Computed values

PBEsol run on MnCo in Pm-3m, +1.2% (110) biaxial strain finished: volume = 11 Å³ per atom
PBEsol run on eta-Ti3N2 finished: volume = 11 Å³ per atom
MEAM (force field) run on bcc niobium, +0.75% [001] uniaxial strain finished: volume = 18 Å³ per atom; vs observed: unstrained Nb (Im-3m): volume 17.98 Å³/atom (diffraction)
PET-OMat-S (machine-learned potential) run on β-divanadium nitride finished: volume = 11 Å³ per atom